Simulation summary

AlSiGe2C3N (Pm); r2SCAN meta-GGA; me*: 0.36 m0
TiRuBi2O8 (Amm2); DFT (PBEsol); electronic DOS in a window of about ±0.4 eV centered on the Fermi energy: 0.383 states/eV per atom
CuC2N3 (Pnma), +2% biaxial strain in the (001) plane, other dimensions held; DFT (PBEsol) (remark: doubtful); me*: 0.59 m0
MgZn2Se3 (I-4m2); DFT (PBEsol); ρ: 4.589 g cm⁻³; mean NN distance: 2.470 angstrom; cell parameter a: 4.049 angstrom; c: 17.30 angstrom; avg. NN distance at the Se site (4 neighbors): 2.486 angstrom
In2Ga4SeS5 (Cm), +1.8% shear strain between [010] and [100]; SevenNet-l3i5+D3(BJ) (machine-learned potential); strain-induced change in total energy: 0.246 meV atom⁻¹; tangential stress: 0.182 GPa
chalcopyrite CdGeAs2 (I-42d), +0.75% biaxial strain in the (110) plane; HSE06 hybrid DFT; calculated energy gap: 0.5 eV [lab value: unstrained CdGeAs2 (I-42d): band gap 0.57 eV]
Zr3Pd3Al2Ga (Amm2); MACE-MPA-0 (machine-learned potential) (remark: doubtful: it relaxed to a cell whose proportions differ from the given one's by over 8%); incompressibility: 131 GPa
alpha-Si3N4, +1.8% shear strain between [0001] and [11-20]; DFT-LDA; calculated energy gap: 4.5 eV [lab value: unstrained Si3N4 (P31c): optical gap 5.6 eV (powder, diffuse reflectance edge)]